{"formula": "β-BeO", "xc": "rSCAN", "volume per atom [Å3/atom]": 7, "experimental value": "volume 6.97 Å³/atom (diffraction)"}
{"formula": "BaMg2As2", "sg": "I4/mmm, tetragonal", "xc": "r²SCAN", "remark": "doubtful", "lattice contribution to the c-axis thermal conductivity at 300 K [W/m·K]": 1.601}